First-principles data

Compound  Space group  System  Theory  Remark  Result  measured
rhombohedral Sb₂S₂Se  R3̄m  -2.25% biaxial strain parallel to (0001)  optB86b-vdW  -  V/N 24.7 Å^3/atom  -
TlCdFI2  P21/m  on the lattice of TlCdFBr2  HSE06  -  calculated smallest direct gap 3.316 eV  -
zinc-blende gallium(III) nitride  F4̄3m  external pressure of 6 GPa  r2SCAN  -  V/N 11.1 Å^3/atom  GaN (P63mc) at ambient pressure: volume 11.52 Å³/atom (diffraction)
monoclinic Sr₂RuZnO₆  C2/m  -  WC  -  E_f -2.06 eV atom⁻¹  -
tetragonal TiSnS₄  I4̄  -  r2SCAN  -  direction-averaged hole mass mh (harmonic mean) 0.942 m0  -
tetragonal Hf₂SnSb₃  P4̄m2  -  WC  -  DOS within ~0.2 eV of EF 0.366 states/eV per atom  -
tetragonal AgTi₄  I4/mmm  at the lattice parameters of AgAl₄  WC  -  DOS within ~0.2 eV of EF 1.227 states/eV per atom  -
cubic Ag₃Te  Pm3̄m  -  r2SCAN  -  V/N 20.1 Å^3/atom  -
tetragonal CaAgSbO₄  I4̄  -  PBEsol  -  incompressibility 38 GPa  -
rhombohedral bismuth scandate (BiScO₃)  R3c  -  PBEsol  -  V/N 13.5 Å^3/atom  BiScO3 (C2): volume 13.73 Å³/atom (diffraction)
tetragonal Rb₂AsF₅  I4mm  -  LDA  -  lowest Γ-point phonon frequency excluding acoustic modes (imaginary reported as negative) 58.95 cm-1; one-third of the trace of the high-frequency dielectric tensor 2.331; mean long-wavelength refractive index 1.527; ne − no -0.049  -
triclinic CuAuCdGeS₃Te  P1  external pressure of 4 GPa  HSE06  without LO-TO splitting  highest-frequency Γ mode without LO–TO splitting 400 cm-1  -
monoclinic SrMg₄S₂O₃  Cm  -  r2SCAN  -  average bond length from S to its 6 closest atoms 2.705 Å; average bond length from O to its 6 closest atoms 2.399 Å  -
ScPdSn  F-43m  -  r2SCAN  -  DOS within ~0.2 eV of EF 0.862 states/eV per atom; average vF 3.722 10⁵ m/s; Hill shear modulus 35.72 GPa; E_VRH 96.07 GPa; C11 154.6 GPa; C12 77.27 GPa  -
scheelite-type hafnium orthosilicate  I4₁/a  -  r²SCAN+D3(BJ)  -  lowest Γ-point phonon frequency excluding acoustic modes (imaginary reported as negative) 152.9 cm-1; one-third of the trace of the high-frequency dielectric tensor 4.021; mean long-wavelength refractive index 2.005; ne − no -0.012  HfSiO4 (phase not stated): electronic permittivity 3.8
rhombohedral AsSb₃STe₅  R3m  -  r²SCAN+rVV10  -  E_f -0.11 eV atom⁻¹  -
tetragonal Fe₂AlSi  P4/mmm  -3.6% biaxial strain parallel to (100)  r2SCAN  -  DOS within ~0.2 eV of EF 0.723 states/eV per atom; average vF 3.087 10⁵ m/s; elastic strain energy 38.88 meV/atom; half-trace of the in-plane stress tensor (compression negative) -16.88 GPa  -
orthorhombic BaPb₂S₃  Immm  -  r²SCANh  -  calculated bandgap energy 2.35 eV  -
cubic MnRuCoAl  F4̄3m  -  mBEEF  -  E_f -0.43 eV atom⁻¹  -
Ti2NbGe2Si4  C222  -  r2SCAN  -  electron-phonon mass enhancement parameter λ 0.267; electronic MFP λe (T = 300 K) 12.83 nm  -
ω-niobium metal  P6/mmm  -  r2SCAN  without LO-TO splitting  highest-frequency Γ mode without LO–TO splitting 197 cm-1  -
ZrNbP  I4/mmm  -  HSE06  -  Hill shear modulus 67.47 GPa; E_VRH 179.9 GPa; C11 217.5 GPa; C12 192.9 GPa; C13 113.5 GPa; C33 345.3 GPa  -
tetragonal CaTiPd₂  P4/mmm  -  LDA  -  V/N 17.5 Å^3/atom  -
tetragonal GaAl₂BN₄  I4̄2m  external pressure of 9 GPa  LC-ωPBE  -  calculated smallest direct gap 9.541 eV  -